{"compound": "PbVO2H", "space_group": "P4/mmm, no. 123", "method": "PBEsol", "volume [Å^3/atom]": 11.3}
{"compound": "Cu4LiAl", "space_group": "C2/m, no. 12", "system": "+1% uniaxial deformation along [001]", "method": "HISS", "remark": "doubtful: it relaxed to a cell whose proportions differ from the given one's by over 8%", "volume [Å^3/atom]": 12.5}
{"compound": "MgMnO3", "space_group": "Cmcm, no. 63", "method": "r²SCAN", "remark": "not the ground state", "volume [Å^3/atom]": 13.5}
{"compound": "pyrochlore Lu2V2O7", "system": "FM spin arrangement", "method": "r²SCAN-L", "volume [Å^3/atom]": 11.1}
{"compound": "Ti5Se4", "space_group": "I4/m, no. 87", "method": "r²SCAN", "volume [Å^3/atom]": 18.2}
{"compound": "Nb7Mo", "space_group": "P4/mmm, no. 123", "system": "(110) biaxial strain, ε = -1.5%", "method": "r²SCAN", "volume [Å^3/atom]": 17.5}
{"compound": "SrLaCu2Al12", "space_group": "I4/mmm, no. 139", "method": "PBEsol", "volume [Å^3/atom]": 19.1}
{"compound": "SrTaNO2", "space_group": "Ima2, no. 46", "method": "SevenNet-l3i5 (machine-learned potential)", "volume [Å^3/atom]": 13.4}
{"compound": "MnCoGe", "space_group": "Pnma", "method": "PBEsol", "volume [Å^3/atom]": 12.4}
{"compound": "Mn6GaSn", "space_group": "P4/mmm", "method": "r²SCAN", "remark": "not the ground state; doubtful", "volume [Å^3/atom]": 15.5}
{"compound": "K4NiPdTe4", "space_group": "C2/m", "method": "PBEsol", "volume [Å^3/atom]": 31.0}
{"compound": "wurtz-kesterite Cu2ZnSiS4", "method": "HSE06", "volume [Å^3/atom]": 18.3, "experiment": "Cu2ZnSiS4 (Pmn21): volume = 18.26 Å³/atom (296 K, diffraction)"}